Computed values

- Ta2Al3C4 (No. 194), same cell size and shape as Zr2Al3C4: DFT-PBEsol density of states N(E) averaged over approximately E_F ± 0.4 eV 0.147 states/eV per atom
- CrFeI4 (No. 8): rev-vdW-DF2 calculated density 5.502 g/cc, average distance from each atom to its closest neighbor 2.786 Å, a 7.029 Å, b-axis length 3.961 Å, unit-cell parameter c 13.35 Å, angle β between the conventional lattice vectors a and c 91.82 degrees
- C54 TiSi2 (No. 70), (001) biaxial strain, ε_∥ = +1.5%, ε_⊥ = 0: DFT-r2SCAN calculated bandgap energy 0.00 eV; vs experimental value: unstrained TiSi2 (Fddd): band gap = 0 eV (a metal, no gap)
- ordered SnSe0.5Te0.5 (No. 166), same cell size and shape as Ge2SeTe: LDA (VWN) calculated bandgap energy 0.00 eV
- MoPdGe (No. 189): DFT-PBE calculated density 9.864 g/cc, average distance from each atom to its closest neighbor 2.512 Å, a 6.385 Å, unit-cell parameter c 3.933 Å, Mo-site bond length averaged over the 11 nearest neighbours 2.870 Å
- ordered K0.5Li0.5HO (No. 5): GW (G0W0 from PBE) calculated direct gap E_g,dir 5.832 eV
- AuMn2TiO4 (No. 47): DFT (LDA) mean atomic volume 11.1 Å^3/atom
- Mg2CdZn3O6 (P3m1), +3% biaxial strain in the (0001) plane: HSE06@PBE calculated direct gap E_g,dir 1.954 eV
- Pb2ZrRuO6 (No. 12): LDA (VWN) magnetic moment per atom 0.20 μB per atom
- Si (No. 206): modified Tersoff (force field) energy difference ΔE relative to the diamond-type (A4) structure 200.8 meV/atom
- LaMg2Ge2 (No. 164): DFT-PBE mean atomic volume 25.6 Å^3/atom
- NaCl-type SnS, same cell size and shape as SnSe: DFT-PBE v_L (polycrystal) 3.870 km/s, transverse elastic wave velocity in the polycrystal 2.361 km/s, Debye characteristic temperature from elastic data 256.8 K; vs experimental value: unstrained SnS (Pnma): longitudinal speed of sound = 3715 m/s (ultrasonic pulse echo), transverse speed of sound = 1701 m/s, or 1.701 km/s (ultrasonic pulse echo); unstrained SnS (orthorhombic, Pnma): Debye temperature = 270 K (80 K)
- W4Hf3Si5 (No. 8): DFT-PBE a 10.63 Å, b-axis length 4.440 Å, unit-cell parameter c 8.532 Å, calculated density 11.63 g/cc, average distance from each atom to its closest neighbor 2.540 Å, angle β between the conventional lattice vectors a and c 90.93 degrees
- SnSi2C3 (No. 8), under biaxial strain of +1.5% in the (001) plane: PET-OMat-S (machine-learned potential) E_strained − E_unstrained 7.156 meV/atom, average in-plane stress (σ_xx + σ_yy)/2 (tensile > 0) 6.019 GPa
- CoNiCu (P3m1): MACE-MPA-0 (machine-learned potential) (remark: without LO-TO splitting) top zone-centre optical mode 245 cm⁻¹
- ordered PtGe0.5Si0.5 (No. 31), under biaxial strain of +0.75% in the (010) plane: DFT-PBE E_strained − E_unstrained 0.951 meV/atom, average in-plane stress (σ_xx + σ_yy)/2 (tensile > 0) 1.420 GPa
- La2TiScO6 (No. 123): DFT-PBEsol (remark: doubtful: it includes the strain energy of another functional's geometry) formation energy -3.32 eV atom⁻¹
- ordered Cd0.2Hg0.2Zn0.6S (No. 160), under biaxial strain of -2.25% in the (11-20) plane: SevenNet-0 (machine-learned potential) mean atomic volume 22.2 Å^3/atom
- HfTiO4 (P-4m2), at 9 GPa: GLLB-SC (remark: doubtful) hole effective mass m_h* harmonically averaged over directions 1.417 mₑ
- beta-FeP4 (C2/c), -4.5% biaxial strain in the (001) plane: DFT-r2SCAN calculated direct gap E_g,dir 1.149 eV; vs experimental value: unstrained FeP4 (monoclinic, P21/c): band gap = 0.32 eV (300 K, thermal gap, twice the resistivity activation energy, resistivity vs temperature)
- MgSiS3, sheet: DFT-HSE06 (remark: doubtful: this k-mesh is coarse for a metal) work function Φ 4.69 eV
- Pb2HfSnO6 (No. 123): MACE-MPA-0 (machine-learned potential) incompressibility 158 GPa
- PtLiSi (No. 216): DFT-PBEsol a 5.670 Å, calculated density 8.383 g/cc, average distance from each atom to its closest neighbor 2.455 Å, shortest Si–X distance (X in the first shell) 2.455 Å, first-shell Si bond distance (max.) 2.455 Å
- CdGa2O4 (No. 160), sheared by +1.5% between the [1-100] and [0001] axes: DFT-PBEsol m_e* 0.21 mₑ